Simulation summary

Measurements on Ti2GaC (P63/mmc) find a = 3.063, c = 13.312 Å (single crystal, X-ray diffraction). With PBEsol, we obtain for Ti2GaC MAX phase (P63/mmc) a lattice constant a of 3.045 Å, a lattice constant c of 13.30 Å, a density of 5.519 g/cm³, a mean distance to the nearest neighbour of 2.272 Å and a mean distance from Ga to its 12 nearest neighbours of 2.927 Å.
With PBEsol, we obtain for rhombohedral As1 Cd1 I1 Zn1 (R3m) a lattice constant a of 4.430 Å, a lattice constant c of 21.39 Å, a density of 5.204 g/cm³, a mean distance to the nearest neighbour of 2.525 Å and a mean distance from Zn to its nearest neighbour of 2.337 Å.